DFT results

formula	space group	system	method	remark	result	lab value
CsCl-type InSb	Pm3̄m	-	PW91	-	near-Fermi-level density of states (DOS, window half-width ≈ 0.2 eV) 0.579 states/eV per atom	-
PbCdTe2	Fd-3m	-	MS2	doubtful: it includes the strain energy of another functional's geometry	formation enthalpy -0.32 eV per atom	-
CoSbS	P2₁3	-1.6% (001) biaxial strain	DFT (PBEsol)	-	volume 15.5 Å^3/atom	unstrained CoSbS (Pmn21): volume = 17.15 Å³/atom (diffraction)
Zr₂GeSiO₈	C2/m	-	vdW-DF-C09	-	formation enthalpy -2.94 eV per atom	-
CuAu-ordered In₀.₅Ga₀.₅Sb	-	+2% (001) biaxial strain	PET-OMAD-S+D3(BJ) (machine-learned potential)	-	volume 30.8 Å^3/atom	-
ordered Ga₀.₅Al₀.₅N	P3m1	-	DFT (r2SCAN)	-	calculated bandgap 3.38 eV	-
BeCd₂Se₃	P3m1	-	GW (G0W0 from LDA)	-	calculated direct gap E_g,dir 1.599 eV	-
TiW3	Ama2	-	DFT (r2SCAN)	-	mass per unit volume 15.39 g cm⁻³; average nearest-neighbour interatomic distance 2.596 Å; cell length a 5.090 Å; lattice parameter b 7.137 Å; c-axis lattice parameter 7.119 Å; avg. NN distance at the Ti site (14 neighbors) 2.939 Å	-
AlN	-	-	DFT (PBEsol)	-	C33 357.5 GPa; C44 110.8 GPa; Poisson's ratio (Voigt–Reuss–Hill average) 0.253; Vickers hardness predicted by an empirical model 18.01 GPa; isotropic aggregate V_P 10.54 km s⁻¹; isotropic aggregate V_S 6.059 km s⁻¹	C33 = 389 GPa, C44 = 125 GPa (wurtzite, 298 K), Poisson's ratio = 0.25 (hexagonal, ceramic), Vickers hardness = 12 GPa (wurtzite, ceramic, 298 K), longitudinal speed of sound = 10.4 km/s, transverse speed of sound = 6.396 km/s (single crystal, average of measured single-crystal elastic constants)
ordered Hf₀.₇₅Zr₀.₂₅O₂	Amm2	-	DFT (PBE)	-	volume 11.3 Å^3/atom	-
MoWS4	P-3m1	-	PBE+D3(BJ)	-	cell length a 3.151 Å; c-axis lattice parameter 24.20 Å; mass per unit volume 6.513 g cm⁻³; average nearest-neighbour interatomic distance 2.403 Å	-
ordered Ge₀.₂₅Si₀.₇₅O₂	C2	+3% (001) biaxial strain	DFT (PBE)	-	largest Si–ligand distance in the first coordination shell 1.649 Å; out-of-plane strain ε_⊥ for the (001) orientation -0.042 %	-